- cubic antiperovskite Ca₃GeO [Pm3̄m, no. 221]: LDA volume per atom 19.6 Å³/atom; vs measured: volume = 21.14 Å³/atom (diffraction)
- Sc₂AlGaO₆ [Cm, no. 8]: PBEsol volume per atom 11.5 Å³/atom
- HgZnS2 [P3m1]: Stillinger-Weber (force field) volume per atom 22.3 Å³/atom
- ordered Ge₀.₅Si₀.₅O₂ [P2₁, no. 4]: PBEsol volume per atom 14.8 Å³/atom
- Pb₃Sn₂Se₂S₃ [C2/m, no. 12]: PET-OMat-S (machine-learned potential) volume per atom 27.4 Å³/atom
- rutile ZnF₂: PBEsol volume per atom 11.7 Å³/atom; vs measured: volume = 11.55 Å³/atom (diffraction)
- delta-HfN: PET-OMat-S (machine-learned potential) volume per atom 11.6 Å³/atom; vs measured: volume = 11.53 Å³/atom (diffraction)
- R-Nb₂O₅: MACE-MPA-0 (machine-learned potential) volume per atom 14.7 Å³/atom; vs measured: volume = 14.64 Å³/atom (diffraction)
- rock salt MgO: PW91 volume per atom 9.6 Å³/atom; vs measured: volume = 9.34 Å³/atom (diffraction)
- Hf₃SeS₅ [P31m, no. 157]: PET-OMAD-S+D3(BJ) (machine-learned potential) volume per atom 20.7 Å³/atom
- Mo₃S₄Se₂ [Cm, no. 8]: PET-OMAD-S+D3(BJ) (machine-learned potential) volume per atom 17.0 Å³/atom
- Bi₂OSe₂ [P4/nmm, no. 129]: MACE-MPA-0 (machine-learned potential) volume per atom 24.6 Å³/atom
- HfCoGa [P6̄2m, no. 189]: PET-OMat-S (machine-learned potential) volume per atom 15.3 Å³/atom
- In₂Bi [P6₃/mmc, no. 194]: PET-OMat-S (machine-learned potential) volume per atom 29.6 Å³/atom
- K₂TaNbO₆ [Fm3̄m, no. 225]: MACE-MPA-0 (machine-learned potential) volume per atom 13.2 Å³/atom
- ordered Mg₀.₂₅Cd₀.₇₅O [Cm, no. 8]: PBE volume per atom 15.6 Å³/atom
- VNbO₄ [Imm2, no. 44]: SevenNet-l3i5 (machine-learned potential) volume per atom 19.1 Å³/atom
- Pb₂SnS₂Se [Cm, no. 8]: SevenNet-0 (machine-learned potential) volume per atom 27.5 Å³/atom
- Hf₂ZrS₅Se [Cm, no. 8]: PBE+D3(BJ) volume per atom 22.1 Å³/atom
- wulfenite (PbMoO₄) [I4₁/a, no. 88]: PBE volume per atom 15.7 Å³/atom; vs measured: volume = 14.90 Å³/atom (diffraction)
- CdZrO3 [R32]: PBE volume per atom 13.7 Å³/atom
- half-Heusler LiGaSi: PET-OMat-S (machine-learned potential) volume per atom 16.9 Å³/atom; vs measured: volume = 18.83 Å³/atom (diffraction)
- Ni [Fm-3m]: PBE volume per atom 10.9 Å³/atom; vs measured: volume = 10.94 Å³/atom (diffraction)
- TaNb₃CN₃ [P4mm, no. 99]: PET-OMAD-S (machine-learned potential) volume per atom 10.6 Å³/atom
- NaHS [P2₁/m, no. 11]: LDA volume per atom 15.5 Å³/atom
- Fe₂Ni [P3̄m1, no. 164]: EAM (force field) volume per atom 11.6 Å³/atom
- ordered Cd₀.₅Zn₀.₅O [R3m, no. 160]: SevenNet-l3i5 (machine-learned potential) volume per atom 14.6 Å³/atom
- Zn₄TiSiO₈ [F4̄3m, no. 216]: CHGNet 0.3.0 (machine-learned potential) volume per atom 10.6 Å³/atom
- Ti₂SnGeO₈ [P1̄, no. 2]: PBEsol volume per atom 10.6 Å³/atom
- Cs₄Bi₃Cl₃ [Cm, no. 8]: PBEsol volume per atom 46.4 Å³/atom
- HfSn₃Si₂Ge₂O₁₆ [Pmm2, no. 25]: MACE-MPA-0 (machine-learned potential) volume per atom 10.7 Å³/atom
- Cd₂Zn₂Te₃Se [R3m, no. 160]: PBEsol volume per atom 29.5 Å³/atom